TlAuNBi (R3m, rhombohedral), at 3 GPa by PET-OMat-S (machine-learned potential) -> atomic volume 22.9 A^3/atom
γ-pentatantalum trisilicide by GGA-PBE -> crystal density 12.72 g/cm3, average distance from each atom to its closest neighbor 2.610 angstrom, unit-cell parameter a 7.520 angstrom, lattice constant c 5.271 angstrom, average distance from the Ta site to its first coordination shell 2.939 angstrom; vs measured: density = 13.06 g/cm³ (hexagonal, theoretical density), a = 7.474, c = 5.225 Å (hexagonal)
SnGeO2 (Cmc2_1, orthorhombic) by LDA (remark: doubtful: it includes the strain energy of another functional's geometry) -> formation energy -1.31 eV/atom
BaAlPb (P-6m2) by PET-MAD-S 1.6 (machine-learned potential) -> G_VRH 24.28 GPa, isotropic Young's modulus in the Voigt–Reuss–Hill (VRH) scheme 59.47 GPa, stiffness matrix element C11 73.58 GPa, stiffness matrix element C12 24.14 GPa, stiffness matrix element C13 18.32 GPa, stiffness matrix element C33 58.31 GPa
α-tantalum by r²SCAN -> atomic volume 18.1 A^3/atom; vs measured: volume = 18.06 Å³/atom (diffraction)
rocksalt calcium oxide by GW (G₀W₀@PBE) -> calculated Eg (direct) 6.353 eV; vs measured: smallest direct gap = 6.88 eV (NaCl structure, 2 K, at X)
SbO2 (I41/amd) by MACE-MPA-0 (machine-learned potential) -> formation energy -1.34 eV/atom; vs measured: Sb2O4 (phase not stated): formation enthalpy = -895 kJ/mol (298 K)
K2NiF4-type calcium orthogermanate by GGA-PBEsol -> crystal density 4.428 g/cm3, average distance from each atom to its closest neighbor 1.979 angstrom, unit-cell parameter a 3.738 angstrom, lattice constant c 11.64 angstrom, minimum nearest-neighbour distance for Ca 2.233 angstrom; vs measured: density = 4.42 g/cm³ (K2NiF4 type, 298 K, X-ray density, X-ray powder diffraction), a = 3.7, c = 11.88 Å (K2NiF4 type, 298 K, X-ray powder diffraction)
silver plumbite (Ag2PbO2) (C2/c, monoclinic) by GGA-PBE -> Ag-site bond length averaged over the 2 nearest neighbours 2.108 angstrom
spinel MgNi2O4, spins ferromagnetic by LDA -> density of states within about 0.4 eV of the Fermi energy 0.593 states/eV per atom, spin polarization around the Fermi energy 72.57 %, maximum local spin moment 0.730 Bohr magnetons
Ti4VN5 (R-3m, rhombohedral), +0.75% biaxial strain in the (11-20) plane by GGA-PBEsol -> atomic volume 9.2 A^3/atom
Hg3ZnTe4 (Cmmm, orthorhombic) by GGA-PBEsol -> formation energy -0.08 eV/atom
YScIn2Al2N6 (P3m1, trigonal), +1% uniaxial strain along [0001], other dimensions held by GGA-PBEsol -> me* 0.51 mₑ
Pb3SnO (Pm-3m, cubic) by GGA-PBE (remark: doubtful) -> density of states within about 0.2 eV of the Fermi energy 0.206 states/eV per atom
Sn3N2P2 (P21/m) by GGA-PBEsol -> formation energy 0.27 eV/atom
Mg2SnGeO6 (R3, rhombohedral) by rigid-ion Morse (force field) -> stiffness matrix element C44 57.78 GPa, ν (Hill average) 0.294, longitudinal sound velocity vl (polycrystalline) 7.187 km s⁻¹, transverse acoustic velocity vT in polycrystalline form 3.885 km s⁻¹, θD from elastic constants 586.5 K